Calculated properties

* CsAgO in I4/mmm: CAM-B3LYP computed direct band gap 5.618 eV, polycrystalline shear modulus in the Voigt-Reuss-Hill approximation 8.55 GPa, Hill Young's modulus E$_H$ 22.90 GPa, elastic constant C$_{11}$ 39.12 GPa, elastic constant C$_{12}$ 16.35 GPa, elastic constant C$_{13}$ 15.91 GPa
* Si$_7$Ge$_2$Sn$_5$ in R3m: HSE06 hybrid DFT computed direct band gap 0.401 eV
* Na$_4$In$_4$As$_3$P in P1: HSE06 hybrid DFT computed direct band gap 0.965 eV, harmonic average of the effective mass of holes over crystal directions 0.453 m₀
* HI$_3$ in P2$_1$/m: r2SCAN+D3(BJ) computed direct band gap 0.827 eV
* Ru2As2TeSe in P-1: revM11 computed direct band gap 6.331 eV
* Ge$_2$S$_3$H$_2$ in R-3: MN12-SX computed direct band gap 3.305 eV
* Sn$_2$Ge$_5$Se$_3$Te$_4$ in Cm, +1% isotropic strain within the (100) plane: GW (G₀W₀@r2SCAN) (remark: doubtful: the gap is so narrow that the bands may be crossed or inverted) computed direct band gap 0.104 eV
* CaCdPH in P6$_3$mc, -1% isotropic strain within the (0001) plane: DD-RSH-CAM computed direct band gap 2.579 eV
* HfTi$_2$Pt$_4$Sb$_4$ in Ama2: HSE06 hybrid DFT computed direct band gap 1.371 eV
* Sr2MgSe3 in P-3m1, on the lattice of Sr2MgS3: HSE06 hybrid DFT computed direct band gap 3.679 eV, polycrystalline shear modulus in the Voigt-Reuss-Hill approximation 38.63 GPa, Hill Young's modulus E$_H$ 100.2 GPa, elastic constant C$_{11}$ 125.2 GPa, elastic constant C$_{12}$ 54.32 GPa, elastic constant C$_{13}$ 64.82 GPa
* HfZr2Se6 in P-31c, +2% biaxial strain in the (0001) plane: GLLB-SC computed direct band gap 1.825 eV
* β-lead(II) oxide in Pbcm, P = 4 GPa: HSE06 hybrid DFT computed direct band gap 2.882 eV [lab value: PbO (P4/nmm) at ambient pressure: smallest direct gap 2.84 eV (300 K, optical absorption)]